compound; symmetry; method; remark; εs; observed
dibismuth trimolybdenum dodecaoxide; P2_1/c, monoclinic; r2SCAN+rVV10; -; 25.7; static permittivity = 19 (ceramic, at microwave frequency)
indium(III) antimonide; -; HSE06+D3; -; 14.8; static permittivity = 16.8
zirconium triselenide; P2_1/m, monoclinic; PBE0; -; 10.1; -
danburite (CaSi2B2O8); -; r2SCAN+D4; -; 6.9; static permittivity = 6.74 (by parallel-plate capacitance, on a single crystal)
TmFeO3; Pnma; r2SCAN+D4, with HSE06's ε∞; -; 27.9; -
cadmium(II) telluride; -; GGA-PBE; -; 12.6; static permittivity = 10.3 (298 K)
thallium titanyl phosphate; Pna2_1, orthorhombic; r2SCAN+D3; D3 may have made this false; 25.4; -
orthorhombic cesium lead tribromide; -; r2SCAN0; -; 25.4; static permittivity = 20.5 (MHz dielectric measurement)